Simulation summary

When monoclinic Ta3VO10 (Pm) is calculated with revPBE, the formation energy is -2.64 eV per atom.
When orthorhombic Cu4Mn4PAs3 (Amm2) is calculated with AM05 (remark: not the ground state), the density of states within about 0.4 eV of the Fermi level is 0.679 states/eV per atom, the spin polarisation near the Fermi level is -13.26 % and the largest spin moment on one atom is 2.980 μB.
When trigonal In4Te2SeS (P3m1) (biaxial ε∥ = +1.5%, (0001) plane) is calculated with PBE+D3(BJ), the strain normal to the (0001) plane is -1.217 %.
When a nanosheet of MoSSe (-2% in-plane biaxial strain) is calculated with DFT-PBEsol (remark: doubtful), the electron affinity is 3.59 eV.
When rhombohedral ordered Sn0.75Si0.25O2 (R-3) (biaxial ε∥ = +0.5%, (0001) plane) is calculated with DFT-PBEsol, the lattice constant a is 6.942 Å, the lattice constant c is 8.795 Å, the density is 6.951 g/cm³, the mean distance to the nearest neighbour is 1.912 Å, the shortest distance from Si to its first shell of neighbours is 1.839 Å and the longest distance from Si to its first shell of neighbours is 1.839 Å.
When monoclinic Mg5ZnO6 (C2/m) (ε_[100] = -3.6%, uniaxial) is calculated with DFT-PBEsol, the volume is 9.2 Å³ per atom.
When tetragonal HoNi2GeSi (P4/nmm) is calculated with DFT-PBE, the volume is 15.3 Å³ per atom.
We ran PET-OMat-S (machine-learned potential) on hexagonal Nb5C6 (P63/mcm) and found that its shear modulus (Hill average) is 124.3 GPa, its Young's modulus (Hill average) is 317.1 GPa, its elastic constant C11 is 414.6 GPa, its elastic constant C12 is 120.2 GPa, its elastic constant C13 is 169.0 GPa and its elastic constant C33 is 370.3 GPa.
We ran MACE-MPA-0+D3(BJ) (machine-learned potential) on orthorhombic KAuO5 (Ibam) (remark: doubtful: it relaxed to a cell whose proportions differ from the given one's by over 8%) and found that its formation energy is -0.35 eV per atom.
We ran vdW-DF-C09 on monoclinic LiCo3O6 (C2/m) (+2% biaxial strain in (001), no Poisson relaxation) and found that its net magnetic moment is 0.20 μB per atom.
Experimentally, BP (F-43m) has a smallest direct gap of 4.25 eV (film, photo- and electroreflectance). We ran DFT-PBE on wurtzite BP (P63mc) (+1.5% uniaxial strain along [11-20]) and found that its computed smallest direct gap is 2.548 eV.
When WMo3STe7 (Pm) is calculated with rev-vdW-DF2, the formation energy is -0.25 eV per atom.
We ran SevenNet-l3i5+D3(BJ) (machine-learned potential) on monoclinic ordered K0.8Na0.2Cl (C2/m) (biaxial ε∥ = +1%, (001) plane) and found that its volume is 29.1 Å³ per atom.
We ran EAM (force field) on CoPt2Ni (P3m1) and found that its volume is 13.0 Å³ per atom.
When monoclinic H4FePtO4 (P2/m) (lattice parameters set to H4FeNiO4 values) is calculated with rVV10 (remark: doubtful), the mean distance to the nearest neighbour is 1.214 Å and the mean distance from the Pt site to its 6 nearest neighbours is 2.273 Å.
When Li16Sb2N8O (R-3) (at 6 GPa) is calculated with PBE0@PBE, the computed band gap is 4.58 eV.
When In5P4Sb (R3m) (-2% biaxial strain in the (0001) plane) is calculated with DFT-PBEsol, the energy relative to the unstrained cell is 8.661 meV/atom and the mean in-plane stress, positive in tension is -2.604 GPa.
When ZnSe (F-43m) is measured, the volume is 22.76 Å³/atom (diffraction). We ran MACE-MPA-0 (machine-learned potential) on hexagonal zinc(II) selenide (P63mc) and found that its volume is 23.8 Å³ per atom.
When cubic lead ferrotantalate (Fm-3m) (FM ordering) is calculated with DFT-PBEsol, the net magnetic moment is 0.10 μB per atom.
When tetragonal ordered Al0.5Ga0.5 (P4/mmm) is calculated with DFT-PBE, the volume is 17.6 Å³ per atom.
As measured, unstrained Co3S4 (linneite, cubic, Fd-3m) has a density of 4.86 g/cm³. We ran DFT-PBE on spinel cobalt(II,III) sulfide (biaxial ε∥ = -1.5%, (110) plane) and found that its density is 5.133 g/cm³, its mean distance to the nearest neighbour is 2.152 Å, its shortest distance from Co to its first shell of neighbours is 2.113 Å, its longest distance from Co to its first shell of neighbours is 2.250 Å and its strain normal to the (110) plane is 1.547 %.
When MgZn3O4 (P3m1) is calculated with PET-OMAD-S (machine-learned potential), the volume is 11.8 Å³ per atom.
In experiments on MoC (phase not stated), the formation enthalpy is -2 kcal/mol (298 K). When γ'-molybdenum monocarbide is calculated with PET-MAD-S 1.6 (machine-learned potential), the formation energy is -0.08 eV per atom.
When Zr2InN MAX phase is calculated with DFT (LDA), the formation energy is -1.47 eV per atom.